First-principles data

| Compound | Space group | System | expt. | Theory | Result |
|---|---|---|---|---|---|
| wurtzite GaP | P6₃mc | neutral P monovacancy (VP), 36 atoms/cell | GaP (P63mc): band gap 2.19 eV (nanostructure, film, 10 K, photoluminescence excitation) | PBE | calculated widest DOS gap near the Fermi level EF 0.724 eV; calculated occupied-unoccupied gap 0.000 eV |
| GaAl₄P₅ | Imm2 | neutral P-on-Al antisite defect (PAl) (site 2 of 2), 30 atoms/cell | - | PBE | calculated widest DOS gap near the Fermi level EF 0.875 eV; calculated occupied-unoccupied gap 0.209 eV |
| InGaO₃ | P6₃/mmc | - | InGaO3 (β-Ga2O3 type, C2/m): band gap 3.3 eV (approximate) | HSE06@PBE | calculated widest DOS gap near the Fermi level EF 2.858 eV; calculated occupied-unoccupied gap 2.858 eV |
| Mg2GeSiN4 | Pc | - | - | PBE | calculated widest DOS gap near the Fermi level EF 3.638 eV; calculated occupied-unoccupied gap 3.638 eV |
| Ge5Si | P21 | - | - | HSE06 | calculated widest DOS gap near the Fermi level EF 0.982 eV; calculated occupied-unoccupied gap 0.982 eV |
| InGaAsSb | R3m | - | - | B3LYP | calculated widest DOS gap near the Fermi level EF 0.808 eV; calculated occupied-unoccupied gap 0.808 eV |
| Si₅GeN₈ | Pm | - | - | r²SCAN0 | calculated widest DOS gap near the Fermi level EF 6.457 eV; calculated occupied-unoccupied gap 6.457 eV |
| MoSSe | P-3m1 | Se-site P (PSe), substitution level 1/8 | MoSSe (P3m1): optical gap 1.68 eV (film, 1 layer, photoluminescence) | PBE+D3(BJ) | calculated widest DOS gap near the Fermi level EF 0.453 eV; calculated occupied-unoccupied gap 0.000 eV |
| Ge2Si | Cm | neutral Si-on-Ge antisite (next to 4 Ge), 30-atom cell | - | HSE06 | calculated widest DOS gap near the Fermi level EF 1.144 eV; calculated occupied-unoccupied gap 1.144 eV |
| KLaTi₂O₆ | Amm2 | - | - | HSE06 | calculated widest DOS gap near the Fermi level EF 3.400 eV; calculated occupied-unoccupied gap 3.400 eV |
| rock-salt LiBr | Fm-3m | - | optical gap 7.2 eV (lowest absorption peak) | PBEsol | calculated widest DOS gap near the Fermi level EF 4.820 eV; calculated occupied-unoccupied gap 4.820 eV |
| In₃P₂As | Cm | neutral In monovacancy (VIn) (next to 2 As and 2 P), 30 atoms/cell | - | HSE06 | calculated widest DOS gap near the Fermi level EF 0.290 eV; calculated occupied-unoccupied gap 0.162 eV; highest spin moment of any atom 0.245 μ_B |